Simulation summary

Within LDA, rock-salt TaC (space group Fm-3m) (at 8 GPa) is found to have a mean atomic volume of 11 A^3/atom. Experimentally, TaC (Fm-3m) at ambient pressure has a volume of 11.04 Å³/atom (diffraction). Within PBEsol, Na₂PtH₄ (sodium platinum hydride) (space group I4/mmm) is found to have a mean atomic volume of 13 A^3/atom. In the lab, Na2PtH4 (I4/mmm) shows a volume of 13.49 Å³/atom (diffraction). Within r²SCAN+SOC, TiTaCu2 (space group Fm-3m) is found to have a mean atomic volume of 15 A^3/atom. Cs₂SnI₆ (cesium tin iodide) (space group Fm-3m) was studied in PET-MAD-S 1.6 (machine-learned potential), where its mean atomic volume equals 45 A^3/atom. Experimentally, it has a volume of 43.67 Å³/atom (293 K, diffraction). Within PBEsol, VNb₂C (vanadium niobium carbide) (space group P6₃/mmc) (remark: not the ground state) is found to have a mean atomic volume of 14 A^3/atom. rock-salt NZr (at 8 gigapascals) was studied in MACE-MPA-0 (machine-learned potential), where its mean atomic volume equals 12 A^3/atom. As measured, NZr (Fm-3m) at ambient pressure has a volume of 11.99 Å³/atom (diffraction). gamma-AlTi ((001) in-plane biaxial strain of +3%) was studied in MEAM (force field), where its mean atomic volume equals 17 A^3/atom. cubic perovskite CsF₃Hg was studied in PBEsol, where its mean atomic volume equals 19 A^3/atom. As measured, CsF3Hg (Pm-3m) has a volume of 19.09 Å³/atom (diffraction).